We ran DFT (PBEsol) on a sheet of Hf2ZrSe4S2 and found that its mean in-plane Young's modulus of the sheet is 70.60 N/m.
We ran DFT (PBEsol) on an atomically thin sheet of PbBr2 (lead bromide) and found that its ionization potential is 7.20 eV.
When a neutral Au vacancy in AuAsO4 [C2/c] (36-atom cell, from the pure elements) is calculated with DFT (PBE), the formation energy is 4.91 eV.
We ran SevenNet-0 (machine-learned potential) on InAlGa2O6 [Cm] and found that its formation energy is -2.07 eV per atom.
We ran rev-vdW-DF2 on ε-GaTe [P-6m2] and found that its theoretical band gap is 0.23 eV. In experiments on GaTe (monoclinic layered, C2/m), the band gap is 1.66 eV (photoluminescence).
We ran DFT (PBEsol) on a neutral Ni vacancy in hexagonal CsNiF3 [P63/mmc] (30-atom cell) and found that its net spin moment of the cell is 12 μB and its largest spin moment on one atom is 1.878 μB.
We ran HSE06@PBE on LiNbS3 [R3c] and found that its theoretical band gap is 1.76 eV.
We ran DFT (r2SCAN) on orthorhombic AlInN4Sc2 [Pmmm] and found that its longitudinal speed of sound in a polycrystal is 8.727 km/s, its transverse speed of sound in a polycrystal is 5.262 km/s and its elastic Debye temperature is 779.4 K.
We ran DFT (PBE) on an aluminum dopant on a zirconium site (Al_{Zr}) (4-fold site) in spinel zirconium(IV) nitride (doped with 16.7% aluminum) and found that its lattice constant a is 9.047 Å, its mean distance from the doped site to its 4 nearest neighbours is 2.000 Å and its change in volume per atom is -3.641 %.
We ran HSE06@PBE on a sheet of InNbP2Br2 [Pm] (1 layer) and found that its theoretical band gap is 0.84 eV.
When rhombohedral AlInO6Zn3 [R3m] is calculated with DFT (PBE), the theoretical widest gap near the Fermi level is 1.570 eV and the theoretical gap between filled and empty levels is 1.570 eV.
When the (110) B2 cobalt monosilicide surface (11.7 Å thick) is calculated with PET-OMat-S (machine-learned potential), the surface energy is 0.82 J/m².